{"formula": "α-SnS", "sg": "Pnma", "case": "at 3 GPa", "xc": "GGA-PBEsol", "mean atomic volume [Å^3/atom]": 22.0, "experiment": "SnS (Pnma) at ambient pressure: volume 24.31 Å³/atom (diffraction)"}
{"formula": "stannite Ag2CdGeSe4", "sg": "I-42m", "xc": "r²SCAN", "remark": "doubtful: the gap is so narrow that the bands may be inverted", "electron band mass [m_e]": 0.06}